DFT results

According to revPBE, PbLaNi$_{2}$S$_{6}$ (space group #225) has a mean density of states in a window of roughly ±0.2 eV centred on E$_{F}$ of 0.637 states/eV per atom.

At the GGA-PBEsol level, Na3SbAs2Cl2 (space group Fmm2) (at 6 GPa) shows a maximum distance from Na to its first-shell neighbors of 3.244 Å and a dilatation ΔV/V of -14.46 %.

According to GGA-PBE, fluorite magnesium difluoride (remark: without LO-TO splitting) has a maximum zone-center phonon frequency (no LO-TO splitting) of 385 1/cm. Measurements on MgF2 (rutile, P42/mnm) find a highest zone-centre phonon of 511.2 cm⁻¹ (single crystal, 300 K, Raman spectroscopy).

According to BKS (force field), silicon(IV) oxide (space group #1) has a V/N of 18 Å^3/atom. In experiments on SiO2 (P1), the volume is 14.74 Å³/atom (diffraction).

According to HSE, Sc3AlN4 (space group Pm) (-1% biaxial strain in the (010) plane) has a calculated lowest direct bandgap of 2.767 eV.

At the GGA-PBE level, MnP-type PdGe (space group Pnma) shows a mean density of states in a window of roughly ±0.2 eV centred on E$_{F}$ of 0.290 states/eV per atom.

According to GGA-PBE, hexagonal gallium monophosphide has a softest optical mode frequency at q = 0 (negative if unstable) of 77.23 1/cm.

At the rVV10 level, MoTi$_{2}$Se$_{6}$ (space group #12) shows a mean density of states in a window of roughly ±0.2 eV centred on E$_{F}$ of 0.631 states/eV per atom.

At the PBE+D3(BJ) level, ordered ZrS$_{1.6}$Se$_{0.4}$ (space group #164) (lattice parameters set to Sn$_{5}$S$_{8}$Se$_{2}$ values) shows a reciprocal of the direction-averaged inverse hole effective mass of 0.326 m0.

At the PBE+D3(BJ) level, ReSTe (space group P-3m1) (on the lattice of WSTe) shows a nearest-neighbor distance averaged over all atoms of 2.504 Å and a mean Re-site bond distance (CN = 6) of 2.572 Å.

At the PET-MAD-S 1.6 (machine-learned potential) level, zinc silicon nitride (space group #187) shows a formation energy from the elements of 0.3 eV atom⁻¹.

According to HSE06@PBE, BaPbSn2O6 (space group P4/mmm) has a calculated lowest direct bandgap of 3.597 eV.